With r2SCAN, we obtain for C15 V₂Zr (in the unit cell of ZrMo₂) (remark: without LO-TO splitting) a top zone-centre optical mode of 146 cm^-1.

In the lab, ZrB2 (P6/mmm) shows a = 3.169, c = 3.531 Å (C32 (AlB2 type)) and a density of 6.104 g/cm³. Calculations on AlB2-type ZrB2 (space group P6/mmm) with PBEsol yield an a-axis lattice constant of 3.155 Å, a lattice parameter c of 3.506 Å, a D_calc of 6.199 g/cm³ and a mean nearest-neighbour (NN) spacing of 2.057 Å.

Experiment gives MgO3Zn2 (alloy, P63mc) a band gap of 3.99 eV (film, optical transmission). With PBEsol, we obtain for MgO₃Zn₂ (space group P3m1) (+1.5% uniaxial strain parallel to [0001]) a calculated bandgap energy of 1.19 eV.

With PBEsol, we obtain for Li2AgPb (space group F-43m) (remark: without LO-TO splitting) a top zone-centre optical mode of 317 cm^-1.

Calculations on Ru₄ScZr₃ (space group Im3̄m) with PBEsol yield a calculated bandgap energy of 0.00 eV.

In the lab, ScBO3 (calcite type, R-3c) at ambient pressure shows a = 4.75, c = 15.27 Å and a density of 3.45 g/cm³. Calculations on calcite-type scandium borate (space group R3̄c) (pressure: 1.5 GPa) with PBEsol yield an a-axis lattice constant of 4.756 Å, a lattice parameter c of 15.14 Å, a D_calc of 3.485 g/cm³, a mean nearest-neighbour (NN) spacing of 1.529 Å, a minimum first-shell distance around B of 1.382 Å and a largest B–ligand distance in the first coordination shell of 1.382 Å.

As measured, unstrained BaO2 (I4/mmm) has a highest zone-centre phonon of 843 cm⁻¹ (powder, Raman). With vdW-DF2, we obtain for tetragonal barium peroxide (space group I4/mmm) (+2.4% biaxial strain parallel to (001)) (remark: without LO-TO splitting) a top zone-centre optical mode of 783 cm^-1.

With PET-OMAD-S+D3(BJ) (machine-learned potential), we obtain for zincblende beryllium telluride (pressure: 1.5 GPa) an average κL at 300 K of 104.7 W m-1 K-1 and an average lattice thermal conductivity of the isotopically pure crystal at 300 K of 175.4 W m-1 K-1.

With LDA, we obtain for zircon-type lutetium arsenate a formation energy from the elements of -2.63 eV per atom.

With PBEsol, we obtain for Al₂Ta₃W₃ (space group R32) (remark: doubtful) a phonon-limited basal-plane resistivity at 300 K of 133.9 micro-ohm cm, a phonon-limited resistivity along the c axis at 300 K of 115.4 micro-ohm cm, a λe-ph of 1.243 and a 300 K electron mean free path of 1.234 nm.

In the lab, unstrained Hf (hcp, P63/mmc) shows a resistivity of 33.7 μΩ cm (298 K, commercially pure, 0.2-3% Zr). With PBEsol, we obtain for hcp hafnium (shear strain of +1.5% between the [0001] and [112̄0] directions) a resistivity ρ at 300 K of 30.4 micro-ohm cm.

Calculations on AuPdSbSi (space group P3m1) with r2SCAN yield a calculated bandgap energy of 0.00 eV.

Calculations on Heusler Ni₂SnTi (pressure: 4 GPa) with PBEsol yield a DOS within ~0.2 eV of EF of 0.635 states/eV per atom, a ⟨vF⟩ of 3.154 10⁵ m/s, an isotropic shear modulus μ (Hill approximation) of 46.60 GPa, a Young's modulus E in the Hill approximation of 129.4 GPa, an elastic modulus C11 of 215.8 GPa and an elastic modulus C12 of 180.9 GPa.

With r2SCAN, we obtain for Al₂Ir (space group P4/mmm) a mean atomic volume of 16.9 Å^3/atom.

Calculations on AlRuTi (space group I4mm) with PBEsol yield a mean atomic volume of 14.4 Å^3/atom.

With PBE, we obtain for Nb₂W₃ (space group I4/mmm) a DOS within ~0.2 eV of EF of 0.509 states/eV per atom.